Computed values

Formula & Space group & Method & Result & experimental value \\
\hline
C12H17ClN4O & P-1 & r²SCAN+rVV10 & electric field gradient V$_{zz}$ at O -16.7 ×10²¹ V/m²; oxygen electric field gradient (EFG) asymmetry parameter 0.07; O quadrupolar coupling constant C$_{Q}$ (absolute value) 10.3 MHz; highest-frequency O NQR line 3.10 MHz; electric field gradient V$_{zz}$ at Cl 34.6 ×10²¹ V/m²; chlorine electric field gradient (EFG) asymmetry parameter 0.18 & - \\
BaP$_{15}$ & P-1, #2 & r²SCAN+rVV10 & elastic tensor component C$_{44}$ 17.8 GPa; elastic tensor component C$_{55}$ 19.6 GPa; elastic tensor component C$_{66}$ 33.1 GPa; elastic tensor component C$_{14}$ -5.6 GPa; elastic tensor component C$_{15}$ -2.2 GPa; elastic tensor component C$_{16}$ 13.3 GPa & - \\
BaGaAs & C2/m & r²SCAN+rVV10 & calculated bandgap energy 0.00 eV & - \\
BiAg$_{2}$Cl$_{6}$ & P4$_{2}$/mnm, #136 & HSE & magnitude of the largest Ag magnetic moment within atomic spheres 0.21 μB; magnitude of the largest Cl magnetic moment within atomic spheres 0.10 μB & - \\
Ni$_{3}$Fe$_{4}$P$_{6}$O$_{24}$ & P-1, #2 & r²SCAN+U shifted to the HSE06 gap & energy at which direct absorption first reaches 1 per micrometre 3.65 eV; calculated absorption threshold measured from the band-gap energy 0.14 eV; energy at which direct absorption first reaches 10 per micrometre 3.94 eV; α$_{direct}$ at λ = 589 nm 0.00 per μm; ideal PCE at 0.5 μm absorber thickness (direct transitions only) 0.8 % & - \\
C$_{10}$H$_{13}$ClN$_{3}$O$_{3}$P & P-1, #2 & r²SCAN + spin-orbit coupling & spin splitting of the valence band 0.00 meV; k-linear spin-splitting coefficient of the valence band 0.00 eV Å; conduction-band spin splitting 0.00 meV; conduction band spin splitting parameter α$_{c}$ 0.00 eV Å & - \\
ZnPdY & Cmcm, #63 & r²SCAN & interband ε$_{2}$ at 0.5 eV 49; interband ε$_{2}$ at 0.75 eV 38; interband ε$_{2}$ at 1 eV 39; interband ε$_{2}$ at 1.25 eV 26; interband ε$_{2}$ at 1.5 eV 19; interband ε$_{2}$ at 2 eV 11 & - \\
BiTh2N2 & I4/mmm & r²SCAN & mean Bi Bader volume 45.2 Å³; mean Th Bader volume 21.8 Å³; mean N Bader volume 14.2 Å³ & - \\
Bi$_{3}$Sr$_{4}$Ba$_{2}$O$_{2}$ & I4/mmm, #139 & r²SCAN+rVV10 & formation energy -1.79 eV atom⁻¹ & - \\
ZnHg$_{3}$Se$_{4}$ & I-42m, #121 & r²SCAN+rVV10 & average Hg Bader charge 0.43 e; average Zn Bader charge 0.82 e; average Se Bader charge -0.53 e & - \\
PtNi$_{3}$ & Imm2, #44 & r²SCAN & J$_{s}$ 0.65 T; degree of spin polarisation at the Fermi energy -69 % & Ni0.75Pt0.25 (alloy): saturation moment per atom 0.44 μB \\
GeS & P6$_{3}$mc, #186 & r²SCAN+rVV10 & electron effective mass m$_{n}$* (density of states) 1.5 m_e; effective density of states in the conduction band at 300 K 4.6e+19 cm^-3; energy offset of the second conduction band from the first 1.23 eV; effective mass of a hole (m*$_{h}$) 0.51 m_e; m$_{h}$* (DOS) 1.4 m_e; valence band effective density of states N$_{v}$ at 300 K 4.3e+19 cm^-3 & GeS (orthorhombic layered, Pnma): hole mass 1.59 m_e (along b, 77 K, ARPES) \\
Cu3O3F & P-1 & r²SCAN & elastic tensor component C$_{45}$ -3.3 GPa; elastic tensor component C$_{46}$ 5.1 GPa; elastic tensor component C$_{56}$ 7.0 GPa & - \\
PuCl$_{2}$F$_{2}$ & Cmmm, #65 & r²SCAN+rVV10 & net magnetic moment μ 0.80 μB per atom & - \\
CaLa3GaSi3 & Pmm2 & r²SCAN & elastic tensor component C$_{44}$ 34.3 GPa; elastic tensor component C$_{55}$ 30.3 GPa; elastic tensor component C$_{66}$ 65.5 GPa & - \\
Mg$_{2}$Sr & Imma, #74 & r²SCAN & Re(ε) at 633 nm -14; imaginary part of the dielectric constant at a wavelength of 633 nm 7.7 & - \\